Calculated properties

AgFRaS (P4/nmm) / HSE06 / computed energy band gap: 2.25 eV
MoS6Zr2 (C2/m) / r2SCAN+rVV10 / net spin moment: 0.22 μB/atom
Ge2Ta (Fddd) / r2SCAN / electronic DOS in a window of about ±0.2 eV centered on the Fermi energy: 0.302 states/eV per atom
CNNbTa (Imm2) / PBEsol / electronic DOS in a window of about ±0.2 eV centered on the Fermi energy: 0.590 states/eV per atom / Fermi-surface average of vF: 3.145 10⁵ m/s / G_Hill: 213.2 GPa / Hill-averaged Young's modulus: 523.9 GPa / Drude ħω_p (rms average over x, y and z): 4.256 eV / product of resistivity and electron mean free path, averaged over directions: 9.673 10⁻¹⁶ Ω m²
AlClS (P21/m) / DD-RSH-CAM / computed energy band gap: 6.70 eV
BiBrMgS2 (C2/m) / PET-MAD-S 1.6 (machine-learned potential) / bulk modulus K: 37 GPa
Cs2PbSSe3Zn2 (Cm) / r2SCAN+rVV10 / cell volume per atom: 29.3 Å^3/atom
BiK2S4Y (P2/m), +0.75% uniaxial strain along [100] / HSE06 / cell volume per atom: 26.7 Å^3/atom
C3GeSi2 (P3m1) / r2SCAN / density: 4.204 g cm⁻³ / average nearest-neighbour interatomic distance: 1.902 Å / lattice constant a: 3.128 Å / lattice parameter c: 15.37 Å / average distance from the Ge site to its 4 nearest neighbors: 1.945 Å
Mn2NbZr (P4/mmm) / PET-OMat-S (machine-learned potential) / G_Hill: 61.66 GPa / Hill-averaged Young's modulus: 164.5 GPa / stiffness matrix element C11: 313.7 GPa / stiffness matrix element C12: 92.46 GPa / stiffness matrix element C13: 92.53 GPa / stiffness matrix element C33: 305.8 GPa
Be2SSe (P-4m2), +1% biaxial strain in the (100) plane / vdW-DF3-opt2 / cell volume per atom: 15.9 Å^3/atom
CaCl2 (R-3m) / PBEsol+D3(BJ) / cell volume per atom: 25.4 Å^3/atom; vs experimental value: CaCl2 (Pnnm): volume 28.09 Å³/atom (diffraction)